First-principles data

monoclinic InAl2NAs2 in Cm (at 12 GPa) was studied in PBEsol, where its volume per atom equals 17.2 Å³/atom.
tetragonal ordered GaAs0.6Sb0.4 in I-4m2 was studied in PET-OMAD-S+D3(BJ) (machine-learned potential), where its volume per atom equals 24.1 Å³/atom.
ScInGaAl in Pmmm was studied in SevenNet-l3i5 (machine-learned potential), where its volume per atom equals 19.3 Å³/atom.
orthorhombic ordered Hg0.75Zn0.25Se0.25Te0.75 in Pmm2 (+0.8% biaxial strain in the (001) plane) was studied in PBEsol, where its volume per atom equals 31.5 Å³/atom.
Pb5Se4Te in Immm was studied in PBEsol, where its volume per atom equals 29.4 Å³/atom.
Within mBEEF, CaHg3F8 in Pm-3m is found to have a volume per atom of 14.6 Å³/atom.
In the lab, unstrained Ni2SiO4 (Fd-3m) shows a volume of 9.30 Å³/atom (296 K, diffraction). cubic Ni2SiO4 (dinickel orthosilicate) in Fd-3m (-1.5% biaxial strain in the (111) plane) was studied in PET-OMat-S (machine-learned potential), where its volume per atom equals 9.4 Å³/atom.
When KNbS2 (P63/mmc) is measured, the volume is 19.65 Å³/atom (diffraction). hexagonal KNbS2 in P-6m2 was studied in MACE-MPA-0+D3(BJ) (machine-learned potential), where its volume per atom equals 19.7 Å³/atom.
Within PET-MAD-S 1.6 (machine-learned potential), orthorhombic Ga3AsSb2 in Imm2 is found to have a volume per atom of 26.7 Å³/atom.
monoclinic GaClBrI in P21/m was studied in r²SCAN+D3(BJ), where its volume per atom equals 35.6 Å³/atom.
Within r²SCAN+rVV10, rhombohedral Zr2CO in R-3m (at 6 GPa) is found to have a volume per atom of 12.2 Å³/atom.
Within LDA, cubic Cu3BiS4 in P-43m is found to have a volume per atom of 19.2 Å³/atom.
monoclinic Ga2AlB2As5 in Cm was studied in HSE06, where its volume per atom equals 18.8 Å³/atom.
tetragonal Cu2ScAlSe4 in I-42m (+0.5% biaxial strain in the (001) plane) was studied in PET-MAD-S 1.6 (machine-learned potential), where its volume per atom equals 22.9 Å³/atom.
tetragonal La2Ag in I4/mmm was studied in PBEsol, where its volume per atom equals 28.1 Å³/atom.
Within HSE06, tetragonal VNbRh6 in P4/mmm is found to have a volume per atom of 13.7 Å³/atom.
Within optB88-vdW, tetragonal Cd2AsI in I-42d (at 1 GPa) is found to have a volume per atom of 34.1 Å³/atom.
Within HSE06, orthorhombic TiAgGa in Amm2 is found to have a volume per atom of 16.4 Å³/atom.
Within PBEsol, Ni5AuSn6 in R-3 (-1.5% biaxial strain in the (0001) plane) is found to have a volume per atom of 17.4 Å³/atom.
Within r2SCAN, Ge3Si in R3m (+2% biaxial strain in the (0001) plane) is found to have a volume per atom of 22.8 Å³/atom.
Within HSE06, monoclinic Ag2Cu4AsPS8 in Pm is found to have a volume per atom of 19.4 Å³/atom.
Within r2SCAN, trigonal CsKPdC2 in P3m1 is found to have a volume per atom of 27.0 Å³/atom.
Within r²SCAN+rVV10, 2H-chromium disulfide is found to have a volume per atom of 16.4 Å³/atom.
In experiments on ScGa2 (Imma), the volume is 18.06 Å³/atom (diffraction). Within OFR2, ScGa2 in P6/mmm is found to have a volume per atom of 17.2 Å³/atom.